Calculated properties

mBEEF predicts that Pd₅Fe₄ (I4/mmm) has a V/N of 13.7 Å^3/atom.
HSE06 gives Ba2HfMnO6 (Fm-3m) (remark: not the ground state) a V/N of 13.0 Å^3/atom.
Measurements on GaAs (F-43m) find a volume of 22.59 Å³/atom (diffraction). rSCAN predicts that GaAs has a V/N of 22.7 Å^3/atom.
r2SCAN predicts that AlScF₆ (Fm3̄m) has a V/N of 13.9 Å^3/atom.
PBEsol predicts that MoKCs₂BrF₅ (I4mm) (+1.5% biaxial strain in the (001) plane) has a V/N of 23.7 Å^3/atom.
PBEsol gives BaWSe4 (I41/amd) (+2% biaxial strain in the (001) plane) a V/N of 36.1 Å^3/atom.
r2SCAN predicts that SnFe₂Ge (Fm3̄m) has a V/N of 13.4 Å^3/atom.
PBEsol predicts that Rh₂Ta (Cmmm) (+0.8% biaxial strain in the (001) plane) has a V/N of 14.8 Å^3/atom.